GGA-PBEsol gives cubic Pd$_{3}$EuB [Pm$\bar{3}$m] a volume of 16 Å³ per atom. Experimentally, Pd3EuB (Pm-3m) has a volume of 14.78 Å³/atom (diffraction).

r²SCAN gives alpha-strontium metatantalate a volume of 13 Å³ per atom. As measured, SrTa2O6 (Pnma) has a volume of 13.12 Å³/atom (diffraction).